1. RbBr2Cl (space group Cm), (010) surface, 12.8 Å film: r²SCAN calculated minimum vertical band gap 2.413 eV
2. Cs2ZrCl6 (space group Fm-3m), (111) surface, 12.0 Å film: HSE calculated minimum vertical band gap 5.189 eV; vs experiment: Cs2ZrCl6 (Fm-3m): optical gap = 4.77 eV (nanostructure, UV-visible absorption onset)
3. CsAuF6 (space group R-3): GGA-PBEsol calculated minimum vertical band gap 2.441 eV
4. cubic Mg$_2$C(110) (space group Fm$\bar{3}$m), 15.3 Å slab: r²SCAN calculated minimum vertical band gap 0.932 eV